First-principles data

Crystal & Space group & System & Theory & Remark & Result & expt. \\
\hline
Sr-Ca-Zn-Bi compound SrCaZn4Bi4 & C2/m, no. 12 & - & PBEsol & - & volume 27.6 A^3/atom & - \\
In2NP & Pmm2 & - & r2SCAN & - & E_form -0.11 eV/atom & - \\
strontium gold phosphide Sr2AuP & Fm-3m, no. 225 & - & PBEsol & - & volume 25.5 A^3/atom & - \\
HfWS2Se2 & C2/m & on the lattice of HfTiS2Se2 & HSE06 & - & calculated band gap 0.00 eV & - \\
ZrRuCuZn & Pmmm & - & rev-vdW-DF2 & - & volume 15.3 A^3/atom & - \\
yttrium niobium oxide YNbO4 & I4_1/amd, no. 141 & +1.5% shear strain between [100] and [001] & r2SCAN & - & calculated Eg^dir 4.606 eV & unstrained YNbO4 (monoclinic fergusonite, C2/c): band gap 4.55 eV (powder, UV-vis diffuse reflectance) \\
strontium calcium fluoride SrCaF4 & P4/mmm, no. 123 & - & BEEF-vdW & - & volume 15.9 A^3/atom & - \\
Hf3NbCN3 & Pmm2, no. 25 & - & r2SCAN & - & volume 11.6 A^3/atom & - \\
niobium fluoride NbF4 & I4/mmm, no. 139 & -2% uniaxial strain along [100] & vdW-DF-cx & - & DOS near EF (about ±0.2 eV) 0.692 states/eV per atom; strain energy 5.097 meV per atom; uniaxial stress σ (positive in tension) -6.201 GPa & - \\
potassium rhodium telluride KRhTe2 & R-3m, no. 166 & - & PBEsol & doubtful & static relative permittivity 18.9 & - \\
La-Cd compound LaCd2 & Fd-3m, no. 227 & - & PET-OMat-S (machine-learned potential) & - & polycrystalline longitudinal sound velocity 3.125 km/s; polycrystalline transverse sound velocity 1.532 km/s; Debye temperature (elastic) 171.5 K & - \\
Bi4As2Se3S & Cm, no. 8 & - & r2SCAN & - & D_calc 7.371 g/cm3; mean distance to the closest neighbouring atom 2.632 Å; lattice parameter along the a axis 11.18 Å; b-axis lattice constant 4.142 Å; lattice parameter c 13.24 Å; conventional unit cell angle β 112.7 degrees & - \\
TaV2SiC4 & P3m1, no. 156 & -2% biaxial strain in the (10-10) plane & PBEsol & - & volume 11.3 A^3/atom & - \\
Ba2Y2AgAuSe2Te4 & Amm2, no. 38 & - & r²SCAN+D3(BJ)-ATM & - & calculated band gap 1.14 eV & - \\
Ba-Pt-Cd compound BaPt4Cd & F-43m, no. 216 & - & LDA (VWN) & - & calculated band gap 0.00 eV & - \\
PoO2 & Fm-3m, no. 225 & +1% biaxial strain in the (001) plane & HSE06 & without LO-TO splitting & highest-frequency Γ mode without LO–TO splitting 480 cm^-1 & - \\